r²SCAN+SOC predicts that the (101) facet of tetragonal Al8Rh (I4/mmm) (10.7 Å film) has a surface energy of 1.11 J/m².

SevenNet-l3i5 (machine-learned potential) predicts that a neutral Se vacancy (site 3 of 3) in La6CuSe5 (C2/m) (36-atom cell, from the pure elements) has a formation energy of 4.52 eV.

MS1 gives the (100) facet of monoclinic ordered In0.4Ga0.4Al0.2N (C2) (14.8 Å film) an ionization potential of 5.22 eV.

r²SCAN gives gadolinium substituting for hafnium in orthorhombic-II hafnia (1 in 8) a net spin moment of the cell of 6.034 μB and a largest spin moment on one atom of 6.723 μB.

r²SCAN gives the (110) facet of tetragonal Mn5VNb4 (P4/mmm) (4.2 Å film) (remark: doubtful) a net magnetic moment of 0.72 μB per atom.

GGA-PBEsol predicts that triclinic Co4Ir6RuMo (P-1) has a density of states within about 0.4 eV of the Fermi level of 1.148 states/eV per atom, a spin polarisation near the Fermi level of -9.38 %, a shear modulus (Hill average) of 186.2 GPa, a Young's modulus (Hill average) of 466.4 GPa, a highest zone-centre vibration of the computed cell of 256.9 cm⁻¹ and a largest spin moment on one atom of 0.877 μB.

TM gives a neutral calcium vacancy in a sheet of CaO4Cl2 (28-atom cell, from the pure elements) (remark: doubtful: it includes the strain energy of another functional's geometry) a formation energy of 8.64 eV.

HSE predicts that indium substituting for magnesium (14-fold site) in tetragonal AlPdMg5 (P4/mmm) (1 in 20) has a substitution energy of 0.05 eV.

SevenNet-l3i5 (machine-learned potential) gives sulfur substituting for arsenic in triclinic ordered InAs0.25Sb0.75 (P-1) (1 in 4) a substitution energy of -1.29 eV.

r²SCAN predicts that a neutral calcium vacancy (12-fold site) in tetragonal Pd3Ca2Sb4 (I4/mmm) (36-atom cell) has a density of states within about 0.4 eV of the Fermi level of 0.422 states/eV per atom.

LDA predicts that a neutral copper vacancy in a sheet of copper iodide (36-atom cell) (remark: doubtful) has a work function of 5.14 eV.

r²SCAN+SOC predicts that arsenic substituting for bismuth in anti-K2NiF4-type Bi2Ca4O (1 in 10) has a substitution energy of -0.78 eV.

r²SCAN+D3(BJ) predicts that tetragonal Ni5SiS2 (I4/mmm) has a lattice constant a of 3.494 Å, a lattice constant c of 16.83 Å, a density of 6.236 g/cm³, a mean distance to the nearest neighbour of 2.249 Å and a mean distance from S to its 4 nearest neighbours of 2.185 Å.

BEEF-vdW gives gadolinium substituting for titanium (3-fold site) in rhombohedral Ti8C5 (R-3m) (1 in 16) a density of states within about 0.4 eV of the Fermi level of 0.591 states/eV per atom, a spin polarisation near the Fermi level of -2.53 %, a net spin moment of the cell of 7.308 μB and a largest spin moment on one atom of 6.836 μB.

HISS predicts that the (100) surface of SrCuNiF6 (C2) (5.4 Å film) has a computed band gap of 5.95 eV.

MACE-MPA-0 (machine-learned potential) predicts that cubic cadmium oxide (Pm-3n) has a volume of 21.0 Å³ per atom. As measured, CdO (Fm-3m) has a volume of 12.95 Å³/atom (diffraction).

r²SCAN+SOC gives a neutral calcium antisite on the iridium site in tetragonal Zn8Ir4Ca (I4/mmm) (26-atom cell) a density of states within about 0.4 eV of the Fermi level of 0.401 states/eV per atom.

HSEsol predicts that the (100) facet of orthorhombic Zn3SSeTe (Imm2) (6.0 Å film) (remark: doubtful: it includes the strain energy of another functional's geometry) has a surface energy of 0.42 J/m².

TASK predicts that triclinic SnCdAg2Te2SSe (P1) has a mean electron effective mass of 0.12 electron masses.

GGA-PBEsol gives Co substituting for Ru in RuRhNi2Al4 (P4/mmm) (1 in 4) (remark: doubtful) a net spin moment of the cell of 1.097 μB.

rev-vdW-DF2 predicts that monoclinic ZnMg2N2 (C2/m) (remark: doubtful: it includes the strain energy of another functional's geometry) has a formation energy of -0.52 eV per atom.

LDA gives the (100) facet of orthorhombic Al2InNP2 (Imm2) (3.8 Å film) (remark: doubtful: it includes the strain energy of another functional's geometry) a surface energy of 0.83 J/m².

BEEF-vdW predicts that the (111) facet of cubic Zn2Pd6B (Fm-3m) (18.3 Å film) has a work function of 4.96 eV.

LDA gives the (100) surface of GaAl2N3 (I-4m2) (9.4 Å film) (remark: doubtful: it includes the strain energy of another functional's geometry) a surface energy of 2.47 J/m².

PET-OMat-S+D3(BJ) (machine-learned potential) gives Hg2Zn3CdS2Se4 (P1) a transverse speed of sound in a polycrystal of 1.806 km/s and an elastic Debye temperature of 207.9 K.

LDA gives a neutral sulfur antisite on the selenium site in monoclinic V5Se2S2 (C2/m) (27-atom cell, from the pure elements) (remark: doubtful: it includes the strain energy of another functional's geometry) a formation energy of -0.75 eV.

HSE predicts that the (101) facet of tetragonal Cu4Ni2Sc (I4/mmm) (7.4 Å film) (remark: doubtful: it includes the strain energy of another functional's geometry) has a surface energy of 1.65 J/m².

HSE06+D3(BJ) predicts that V substituting for Ta (4-fold site) in Ta2W2S7Te (P1) (1 in 4) (remark: doubtful: it includes the strain energy of another functional's geometry) has a substitution energy of 0.27 eV.

MS-PBEl predicts that rhombohedral W2TaB6 (R-3m) has a volume of 8.9 Å³ per atom.

mBEEF predicts that the (11-20) facet of rhombohedral TlKO2 (R-3m) (6.9 Å film) has a computed smallest direct gap of 2.017 eV.

GGA-PBEsol gives a neutral gold antisite on the palladium site (next to 2 Au and 10 Pd) in tetragonal AuPd8 (I4/mmm) (27-atom cell) a density of states within about 0.4 eV of the Fermi level of 1.577 states/eV per atom.

MS0 gives Mn substituting for Ni in BiNiF6 (R-3) (1 in 4) a density of states within about 0.4 eV of the Fermi level of 0.171 states/eV per atom, a spin polarisation near the Fermi level of 80.89 % and a largest spin moment on one atom of 2.701 μB.